Cu3Nb2O8 (space group P-1) was studied in r2SCAN, where its average volume per atom equals 11.5 Å³/atom.

HfBe2 (space group P6/mmm) was studied in r2SCAN, where its net spin moment equals 0.00 μB per atom.

The neutral Va_Ca defect in LiCaBr3 (space group P21/m) was studied in r2SCAN+rVV10, where its ΔM_tot per vacancy equals 0.00 μ_B.

Within r2SCAN, Al6C3N2 (space group R-3m) is found to have an E_form of -0.68 eV per atom.

In experiments on AlAs (F-43m), the volume is 22.67 Å³/atom (diffraction). zinc-blende aluminium arsenide (space group F-43m) (no spin) was studied in r2SCAN+rVV10, where its average volume per atom equals 22.7 Å³/atom.

Within r2SCAN, Nb6OsAl (space group Pm-3) is found to have a bulk modulus B_0 of 203 GPa.

IrW7Se16 (space group Amm2) was studied in r2SCAN+rVV10, where its modulus of elasticity in shear equals 33 GPa and its Young's modulus (Y) equals 82 GPa.

Within r2SCAN+rVV10, cubic Ca3AsN is found to have a net spin moment of 0.00 μB per atom.

A (100) slab of iridarsenite (iridium diarsenide) (space group P21/c) was studied in the study of adsorption in HSE06+D4 (starting from r2SCAN's structures), where its energy change on hydrogen adsorption using the HSE06 hybrid functional with Grimme's D4 dispersion equals -0.51 eV.

Within r2SCAN+rVV10, cyclooctasulfur monoxide (space group Pca21) is found to have a bulk modulus B_0 of 11 GPa.

Within HSE06, thiospinel magnesium thiochromite is found to have a calculated E_g^dir of 2.87 eV.

Within r2SCAN+rVV10, KNd2NbO6 (space group P21/c) is found to have a ρ of 5.75 g/cc and a ΔE vs. competing phases of 92 meV/atom.